InGa4As2P3 (P1); DFT (PBEsol); V/N: 22.1 Å3/atom
sodium scandium zinc nitride (NaScZn4N4) (P2/m); DFT (PBE) (remark: doubtful: it includes the strain energy of another functional's geometry); formation energy per atom: -0.43 eV per atom
LiBC5 (Amm2), neutral B interstitial, 28-atom cell; rSCAN; DOS near EF (about ±0.4 eV): 0.081 states/eV per atom
monoclinic ZrO2 (P2_1/c), (001) surface plane, 5.3 Å film; DFT (PBEsol); ionisation energy: 7.09 eV
PtNi3Al4 intermetallic (Cmmm); MACE-MPA-0 (machine-learned potential) (remark: without LO-TO splitting); highest optical phonon frequency at Γ: 355 cm-1
MgNiTe4 (P21/c); PET-OMat-S (machine-learned potential); V/N: 25.9 Å3/atom
Ga8TeSSe6 (Cm); PBE+D3(BJ); hole effective mass mh* harmonically averaged over directions: 0.211 mₑ; E_mix (ref. Ga4TeSe3 and Ga4SSe3, both Cm): 3.532 meV atom⁻¹
K2PdCl4 (P4/mmm); r2SCAN meta-GGA; calculated band gap: 1.74 eV [measured: optical gap 1.83 eV (single crystal, 8 K, optical absorption)]